DFT results

| crystal | space group | method | remark | result | experiment |
|---|---|---|---|---|---|
| Ba2 Ca1 Sb2 | P$\bar{3}$m1, #164 | PET-MAD-S 1.6 (machine-learned potential) | - | elastic constant C$_{44}$ 17.75 GPa; ν (Hill average) 0.301; v$_L$ (polycrystal) 3.230 km/s; polycrystalline transverse sound velocity 1.722 km/s; Debye characteristic temperature from elastic data 165.8 K | - |
| Co1 Si1 Ta4 | I422, #97 | PET-OMat-S (machine-learned potential) | - | elastic constant C$_{44}$ 89.73 GPa; ν (Hill average) 0.315; v$_L$ (polycrystal) 4.803 km/s; polycrystalline transverse sound velocity 2.497 km/s; Debye characteristic temperature from elastic data 330.8 K | Co1 Si1 Ta4 (P4/mcc): Debye temperature = 346 K (polycrystal, calorimetric, heat capacity at 0.6-10 K) |
| CsKTe | P4/nmm | PET-OMAD-S+D3(BJ) (machine-learned potential) | - | elastic constant C$_{44}$ 5.34 GPa; ν (Hill average) 0.318; v$_L$ (polycrystal) 2.476 km/s; polycrystalline transverse sound velocity 1.279 km/s; Debye characteristic temperature from elastic data 122.5 K | - |
| Ag2 Sr1 Te2 | P$\bar{3}$m1, #164 | hybrid DFT (HSE06) | doubtful: the cell is unstable against strain in DFT | elastic constant C$_{44}$ 3.19 GPa; ν (Hill average) 0.393 | - |
| In1 Ir1 Mg1 Zr1 | F$\bar{4}$3m, #216 | hybrid DFT (HSE06) | - | elastic constant C$_{44}$ 102.0 GPa; ν (Hill average) 0.321 | - |
| Zn4SnSb | P4/mmm | MACE-MPA-0 (machine-learned potential) | - | elastic constant C$_{44}$ 18.91 GPa; ν (Hill average) 0.404; v$_L$ (polycrystal) 3.318 km/s; polycrystalline transverse sound velocity 1.331 km/s; Debye characteristic temperature from elastic data 159.2 K | - |
| Cu2 Ga1 Mg1 | Fm$\bar{3}$m, #225 | DFT (r2SCAN) | - | elastic constant C$_{44}$ 75.29 GPa; ν (Hill average) 0.319; v$_L$ (polycrystal) 4.912 km/s; polycrystalline transverse sound velocity 2.531 km/s; Debye characteristic temperature from elastic data 352.4 K | - |
| Br6 Cu2 Sn1 | R$\bar{3}$, #148 | rVV10 | - | elastic constant C$_{44}$ 5.06 GPa; ν (Hill average) 0.311 | - |
| In2 Ni1 Pd1 | Fm$\bar{3}$m, #225 | DFT (LDA) | - | elastic constant C$_{44}$ 60.56 GPa; ν (Hill average) 0.392; v$_L$ (polycrystal) 4.359 km/s; polycrystalline transverse sound velocity 1.837 km/s; Debye characteristic temperature from elastic data 247.7 K | - |
| Ga1 I1 O6 Sn1 | P312, #149 | SevenNet-l3i5 (machine-learned potential) | - | elastic constant C$_{44}$ 31.91 GPa; ν (Hill average) 0.305; v$_L$ (polycrystal) 4.839 km/s; polycrystalline transverse sound velocity 2.564 km/s; Debye characteristic temperature from elastic data 356.4 K | - |
| LaYCu2Ga2 | P-3m1 | PET-MAD-S 1.6 (machine-learned potential) | - | elastic constant C$_{44}$ 26.18 GPa; ν (Hill average) 0.318; v$_L$ (polycrystal) 4.005 km/s; polycrystalline transverse sound velocity 2.068 km/s; Debye characteristic temperature from elastic data 251.1 K | - |
| Cd6Be2Se5Te3 | P3m1 | DFT (PBEsol) | - | elastic constant C$_{44}$ 13.49 GPa; ν (Hill average) 0.364; v$_L$ (polycrystal) 3.534 km/s; polycrystalline transverse sound velocity 1.636 km/s; Debye characteristic temperature from elastic data 182.1 K | - |
| Hf3NbCN3 | P4/mmm | MACE-MPA-0 (machine-learned potential) | - | elastic constant C$_{44}$ 114.2 GPa; ν (Hill average) 0.286; v$_L$ (polycrystal) 6.299 km/s; polycrystalline transverse sound velocity 3.450 km/s; Debye characteristic temperature from elastic data 505.6 K | - |
| Gd5 In1 | P4/mmm, #123 | SevenNet-0 (machine-learned potential) | - | elastic constant C$_{44}$ 7.40 GPa; ν (Hill average) 0.417; v$_L$ (polycrystal) 2.445 km/s; polycrystalline transverse sound velocity 0.921 km/s; Debye characteristic temperature from elastic data 98.85 K | - |
| Cu1 Lu1 Pd1 Sn1 | F$\bar{4}$3m, #216 | DFT (PBEsol) | - | elastic constant C$_{44}$ 51.05 GPa; ν (Hill average) 0.383; v$_L$ (polycrystal) 3.817 km/s; polycrystalline transverse sound velocity 1.660 km/s; Debye characteristic temperature from elastic data 214.9 K | - |
| C1 Ge3 | P$\bar{3}$m1, #164 | PET-OMat-S (machine-learned potential) | - | elastic constant C$_{44}$ 41.11 GPa; ν (Hill average) 0.234; v$_L$ (polycrystal) 4.905 km/s; polycrystalline transverse sound velocity 2.891 km/s; Debye characteristic temperature from elastic data 364.1 K | - |
| C4 Si2 Ta1 Ti1 | P3m1, #156 | MACE-MPA-0 (machine-learned potential) | - | elastic constant C$_{44}$ 57.98 GPa; ν (Hill average) 0.301; v$_L$ (polycrystal) 6.957 km/s; polycrystalline transverse sound velocity 3.710 km/s; Debye characteristic temperature from elastic data 536.9 K | - |
| Cu5 Si1 | P$\bar{6}$2m, #189 | PET-MAD-S 1.6 (machine-learned potential) | - | elastic constant C$_{44}$ 59.43 GPa; ν (Hill average) 0.313; v$_L$ (polycrystal) 5.267 km/s; polycrystalline transverse sound velocity 2.750 km/s; Debye characteristic temperature from elastic data 405.7 K | - |
| B2Ga4As3Sb3 | P3m1 | PET-OMat-S+D3(BJ) (machine-learned potential) | - | elastic constant C$_{44}$ 27.27 GPa; ν (Hill average) 0.314; Vickers hardness (empirical model) 4.104 GPa; v$_L$ (polycrystal) 4.273 km/s; polycrystalline transverse sound velocity 2.226 km/s; Debye characteristic temperature from elastic data 262.8 K | - |
| SrLaPt2Sb2 | P-3m1 | SevenNet-l3i5 (machine-learned potential) | - | elastic constant C$_{44}$ 19.11 GPa; ν (Hill average) 0.372; v$_L$ (polycrystal) 3.340 km/s; polycrystalline transverse sound velocity 1.508 km/s; Debye characteristic temperature from elastic data 169.5 K | - |
| MgTiPdIn | P4mm | PET-OMat-S (machine-learned potential) | - | elastic constant C$_{44}$ 44.52 GPa; ν (Hill average) 0.295; v$_L$ (polycrystal) 4.329 km/s; polycrystalline transverse sound velocity 2.333 km/s; Debye characteristic temperature from elastic data 292.8 K | - |
| Nb2 Pt1 | P4/nmm, #129 | PET-OMAD-S (machine-learned potential) | - | elastic constant C$_{44}$ 57.11 GPa; ν (Hill average) 0.364; v$_L$ (polycrystal) 4.553 km/s; polycrystalline transverse sound velocity 2.105 km/s; Debye characteristic temperature from elastic data 275.4 K | - |
| Hg1 Se3 Te1 Zn3 | P3m1, #156 | DFT (PBEsol) | - | elastic constant C$_{44}$ 17.01 GPa; ν (Hill average) 0.334; v$_L$ (polycrystal) 3.624 km/s; polycrystalline transverse sound velocity 1.809 km/s; Debye characteristic temperature from elastic data 206.2 K | - |
| Cu1 Ge1 Sb1 Te1 | R3m, #160 | SevenNet-0 (machine-learned potential) | - | elastic constant C$_{44}$ 6.52 GPa; ν (Hill average) 0.415; v$_L$ (polycrystal) 3.219 km/s; polycrystalline transverse sound velocity 1.228 km/s; Debye characteristic temperature from elastic data 136.3 K | - |
| Ag1 Ir1 Sc2 | P4/mmm, #123 | MACE-MPA-0 (machine-learned potential) | - | elastic constant C$_{44}$ 47.68 GPa; ν (Hill average) 0.333; v$_L$ (polycrystal) 4.242 km/s; polycrystalline transverse sound velocity 2.121 km/s; Debye characteristic temperature from elastic data 269.9 K | - |
| Zr6PtBi2 | P-62m | SevenNet-l3i5 (machine-learned potential) | - | elastic constant C$_{44}$ 34.46 GPa; highest Γ-point phonon frequency of the simulation cell 203.5 cm-1; ν (Hill average) 0.397; v$_L$ (polycrystal) 3.849 km/s; polycrystalline transverse sound velocity 1.591 km/s; Debye characteristic temperature from elastic data 188.3 K | - |
| Ga2 Ir1 Ru1 Sr1 | I$\bar{4}$m2, #119 | PET-OMat-S (machine-learned potential) | - | elastic constant C$_{44}$ 16.15 GPa; ν (Hill average) 0.342; v$_L$ (polycrystal) 3.381 km/s; polycrystalline transverse sound velocity 1.658 km/s; Debye characteristic temperature from elastic data 205.2 K | - |
| Cu1 Si1 Zr1 | P$\bar{6}$m2, #187 | SevenNet-0 (machine-learned potential) | - | elastic constant C$_{44}$ 52.08 GPa; highest Γ-point phonon frequency of the simulation cell 336.1 cm-1; ν (Hill average) 0.339; v$_L$ (polycrystal) 5.383 km/s; polycrystalline transverse sound velocity 2.657 km/s; Debye characteristic temperature from elastic data 352.5 K | - |
| Ag1 Cu1 Sb1 | F$\bar{4}$3m, #216 | DFT (PBEsol) | - | elastic constant C$_{44}$ 27.40 GPa; ν (Hill average) 0.374; v$_L$ (polycrystal) 3.888 km/s; polycrystalline transverse sound velocity 1.746 km/s; Debye characteristic temperature from elastic data 217.6 K | - |
| Au1 Y2 Zn1 | P4/mmm, #123 | MACE-MPA-0 (machine-learned potential) | - | elastic constant C$_{44}$ 36.78 GPa; ν (Hill average) 0.294; v$_L$ (polycrystal) 3.794 km/s; polycrystalline transverse sound velocity 2.050 km/s; Debye characteristic temperature from elastic data 238.6 K | - |
| Ca3 Mg1 | P6$_3$/mmc, #194 | PET-OMAD-S (machine-learned potential) | - | elastic constant C$_{44}$ 6.39 GPa; highest Γ-point phonon frequency of the simulation cell 187.2 cm-1; ΔE$_{mix}$ vs. P63/mmc Mg and P63/mmc Ca -22.29 meV per atom; ν (Hill average) 0.324; v$_L$ (polycrystal) 4.233 km/s; polycrystalline transverse sound velocity 2.161 km/s | - |
| Zr3Hf2AlC2 | P3m1 | SevenNet-0 (machine-learned potential) | - | elastic constant C$_{44}$ 33.73 GPa; ν (Hill average) 0.343; v$_L$ (polycrystal) 4.732 km/s; polycrystalline transverse sound velocity 2.313 km/s; Debye characteristic temperature from elastic data 294.3 K | - |